According to mBEEF, A15 V3Ga (Pm-3n) has a formation energy per atom of -0.23 eV per atom.
At the vdW-DF2 level, ZrWS₂Te₂ (P3m1) shows a formation energy per atom of -0.69 eV per atom.
At the RPA@r²SCAN level, LaAlCN₂O₂ (P3m1) shows a formation energy per atom of -1.59 eV per atom.
According to r²SCAN-L, Ca₂CuIn (P4/mmm) has a formation energy per atom of -0.27 eV per atom.
At the DFT-r2SCAN level, Y2Pt3Cu (R-3m) shows a formation energy per atom of -1.04 eV per atom.
At the GAM level, barium metatantalate (P4/mmm) shows a formation energy per atom of -2.53 eV per atom.
According to r²SCAN+D3(BJ), GaAl₄BAs₆ (Cm) (remark: doubtful: it includes the strain energy of another functional's geometry) has a formation energy per atom of -0.39 eV per atom.
At the LAK level, PdPtSe₂ (Pmmm) (remark: doubtful: it includes the strain energy of another functional's geometry) shows a formation energy per atom of -0.44 eV per atom.
According to DFT-PBEsol, CaPt3B2 (P6/mmm) has a formation energy per atom of -0.57 eV per atom.
At the r²SCAN+SOC level, Mg6Pd2Zn (P-3m1) shows a formation energy per atom of -0.35 eV per atom.
According to MACE-MPA-0 (machine-learned potential), Ni2Pd7 (Fmmm) has a formation energy per atom of 0.01 eV per atom.
According to optB86b-vdW, Y2Rh2In (Immm) (remark: doubtful: it includes the strain energy of another functional's geometry) has a formation energy per atom of -0.78 eV per atom.
According to MACE-MPA-0 (machine-learned potential), ordered Mg₀.₅Cd₀.₅O (Pmmn) has a formation energy per atom of -1.93 eV per atom.
At the MS2 level, KCuAgBiCl₆ (R3) (remark: doubtful: it includes the strain energy of another functional's geometry) shows a formation energy per atom of -0.99 eV per atom.
At the revTPSS level, B₅P₂As₂Sb (R3m) shows a formation energy per atom of 0.01 eV per atom.
At the WC level, Cd₂Zn₂STe₃ (Pm) (remark: doubtful: it includes the strain energy of another functional's geometry) shows a formation energy per atom of -0.39 eV per atom.
At the vdW-DF2 level, Ta₄PdPt₅ (Amm2) shows a formation energy per atom of -0.53 eV per atom.
At the DFT-PBEsol level, Ti3Mo2Al (P4/mmm) shows a formation energy per atom of -0.24 eV per atom.
At the DFT (LDA) level, chalcopyrite CuInS2 (I-42d) shows a formation energy per atom of -0.60 eV per atom. As measured, CuInS2 (I-42d) has a formation enthalpy of -221.7 kJ/mol, or -0.5744 eV/atom.
At the AM05 level, Mg₂Cd₃HgTe₆ (P3m1) shows a formation energy per atom of -0.50 eV per atom.
According to PET-OMat-S (machine-learned potential), ZrTa₂Rh₉ (P3̄m1) has a formation energy per atom of -0.64 eV per atom.
At the DFT-PBEsol level, TaPt₂ (Immm) shows a formation energy per atom of -0.77 eV per atom.
According to DFT-r2SCAN, LaMoN₂ (P4/mmm) has a formation energy per atom of -1.17 eV per atom.
At the DFT-HSE06 level, GaAlNP (R3m) shows a formation energy per atom of -0.48 eV per atom.